ordered CdS0.25Se0.75 (010) surface (space group Cm), 4.3 Å thick film by PBE -> electron affinity 3.80 eV
zinc-blende GaP (space group F-43m), (110) surface, 11.6 Å film by rSCAN -> electron affinity 4.29 eV; vs lab value: electron affinity = 3.45 eV (single crystal, (110) face, cleaved surface, approximate preliminary value, photoemission)
tin hafnium oxide (SnHfO3) (space group R-3), 2D slab, layer number N = 1 by HSE06@PBE -> electron affinity 1.43 eV
calcium nitride chloride (11-20) surface (space group R-3m), 10.9 Å thick film by PBEsol -> electron affinity 1.62 eV
ε-indium monoselenide (space group P-6m2), 2D slab, 2 ML by LDA -> electron affinity 5.01 eV; vs lab value: InSe (layered, R3m): electron affinity = 4.45 eV (few layers)
GeSi5 (11-20) surface (space group P3m1), H-terminated 5.9 Å slab by PBE -> electron affinity 3.33 eV
ordered InSe0.5S0.5 (100) surface (space group Pmn2_1), 8.2 Å thick film by PBEsol -> electron affinity 4.46 eV
MoSSe (space group P-3m1), sheet, 4 layers by LDA -> electron affinity 4.19 eV